First-principles data

Compound	Symmetry	Case	experimental value	Theory	Remark	Result
CBrN	P4/nmm	at 1 gigapascals	CBrN (Pmmn) at ambient pressure: highest zone-centre phonon 2190 cm⁻¹ (polycrystal, 78 K, Raman)	LDA	without LO-TO splitting	maximum zone-center phonon frequency (no LO-TO splitting) 2209 cm^-1
Fe₇Pd₉	I4/mmm	-	-	HSE	not the ground state	density of states within about 0.4 eV of the Fermi energy 0.201 states/eV per atom; near-EF spin polarization 12.22 %; highest spin moment of any atom 3.647 μ_B
TaMoCo₁₀	R3̄	-	-	PBEsol+DMFT	-	max. long-lived d moment (PM state) 0.421 μ_B; highest instantaneous on-site magnetic moment of the d electrons 1.761 μ_B; quasiparticle mass renormalization 1.644
MnFeCoPt	I4̄m2	-	-	GGA-PBEsol	not the ground state	longitudinal wave velocity of the polycrystalline aggregate 5.702 km/s; vt (polycrystal) 3.221 km/s; θD from the mean sound velocity 470.4 K
Ni₄AgSe₈	F4̄3m	-	-	PET-OMat-S (machine-learned potential)	without LO-TO splitting	maximum zone-center phonon frequency (no LO-TO splitting) 260 cm^-1
V₂CuAl₂Ga	I4/mmm	-	-	PET-OMat-S (machine-learned potential)	-	single-crystal elastic constant C44 66.75 GPa; ν_VRH 0.338
PuGe	Pnma	-	-	GGA-PBEsol	doubtful	density of states within about 0.4 eV of the Fermi energy 2.602 states/eV per atom
NbRu	P4/nmm	-	NbRu (P4/mmm): volume 15.88 Å³/atom (diffraction)	GGA-PBEsol	-	average volume per atom 16 Å^3/atom